compound  space group  case  lab value  theory  remark  result
In2Ga4AlN7  Imm2  -  -  r2SCAN  -  atomic volume 12.3 Å³/atom
CsRbSrTe2O8  R3m  -  -  r2SCAN  -  E_f -1.66 eV per atom
Al5PBi2Sb2  R3m  -  -  MACE-MPA-0 (machine-learned potential)  -  elastic stiffness constant C44 18.99 GPa; Poisson's ratio (Voigt–Reuss–Hill average) 0.331; longitudinal sound speed in the polycrystalline material 4.150 km/s; polycrystalline shear wave velocity 2.084 km/s; θD^el 226.5 K
MgAuGaSe3  Cm  -  -  HSE06  -  theoretical smallest valence-to-conduction band gap at the same k-point 0.687 eV
Ta2Se3  P2_1/m  -3% equibiaxial strain in (010), other strain components zero  -  PBEsol  -  N(E) within ~0.2 eV of EF 0.350 states/eV per atom; energy difference ΔE with respect to the unstrained lattice 28.43 meV atom⁻¹; ⟨σ∥⟩ (tension positive) -8.645 GPa
LaPtNiSi  R3m  -  -  LDA  -  N(E) within ~0.2 eV of EF 0.488 states/eV per atom; mean magnitude of the group velocity on the Fermi surface 5.464 10⁵ m/s
Rb2VCl3F  Immm  +0.8% strain applied along the [001] axis  -  HSE06  not the ground state  magnetic moment 0.43 Bohr magnetons per atom
BaCdO2  R-3m  -  -  HLE16  -  ⟨ε∞⟩ 4.131; direction-averaged n(0) 2.033; birefringence (ne − no) -0.061
SnSi7  R3  -  -  PET-OMAD-S (machine-learned potential)  -  elastic stiffness constant C44 47.78 GPa; Poisson's ratio (Voigt–Reuss–Hill average) 0.245; empirically predicted hardness HV 6.539 GPa; longitudinal sound speed in the polycrystalline material 6.120 km/s; polycrystalline shear wave velocity 3.559 km/s; θD^el 439.5 K
fct FePt  -  -  -  HSE06  -  frequency of the lowest Γ-point optical mode (negative values denote imaginary frequencies) 163.8 cm-1
Be2SnSiAs4  I-4  +1.6% biaxial strain in the (110) plane  -  r2SCAN  -  atomic volume 21.1 Å³/atom
Li4OI2  I4/mmm  same cell size and shape as Li4OBr2  -  r2SCAN  -  mean nearest-neighbor separation 2.135 Å; mean bond length between the I site and its 9 nearest neighbours 2.843 Å
Hf2Zr2Al3  P6/mmm  -  -  PBEsol  -  elastic stiffness constant C33 225.7 GPa; elastic stiffness constant C44 75.76 GPa; Poisson's ratio (Voigt–Reuss–Hill average) 0.210; longitudinal sound speed in the polycrystalline material 5.425 km/s; polycrystalline shear wave velocity 3.288 km/s; θD^el 405.4 K
BaSr2AlO  P4/mmm  -  -  revTPSS  -  N(E) within ~0.2 eV of EF 0.841 states/eV per atom
Sr2CaInO  P4/mmm  -  -  PBEsol  -  atomic volume 25.7 Å³/atom
Cd3Hg2Zn3S8  P3m1  4.5 GPa  -  Stillinger-Weber (force field)  -  frequency of the lowest Γ-point optical mode (negative values denote imaginary frequencies) 29.70 cm-1
PbGe2Te3  Cm  -2% isotropic strain within the (001) plane  -  PBEsol  -  frequency of the lowest Γ-point optical mode (negative values denote imaginary frequencies) 43.98 cm-1
NaNCO  R3m  -  volume 13.93 Å³/atom (diffraction)  PET-MAD-S 1.6 (machine-learned potential)  -  atomic volume 13.9 Å³/atom
Ti3WZn2  P4/mmm  -  -  HSE06  -  atomic volume 15.8 Å³/atom
BaMgSF2  P4mm  -  -  r2SCAN  -  D_calc 4.171 g/cm³; mean nearest-neighbor separation 2.325 Å; a 4.228 Å; cell parameter along the c axis 5.161 Å; mean bond length between the Ba site and its 8 nearest neighbours 2.933 Å
rock salt YN  -  +3% strain along [001], no Poisson relaxation  -  r2SCAN  -  energy difference ΔE with respect to the unstrained lattice 12.26 meV atom⁻¹; uniaxial stress (+ tensile, − compressive) 8.381 GPa
AgGa4AlSe8  P-42m  -  -  HISS+SOC  -  atomic volume 24.9 Å³/atom
Ba2MgInZn2Ga4  C222  -1.5% isotropic strain within the (001) plane  -  r2SCAN  -  atomic volume 23.2 Å³/atom
MgY2Te4  R-3m  -  -  rVV10  -  elastic stiffness constant C13 16.23 GPa; elastic stiffness constant C33 49.09 GPa; elastic stiffness constant C44 12.59 GPa; Poisson's ratio (Voigt–Reuss–Hill average) 0.265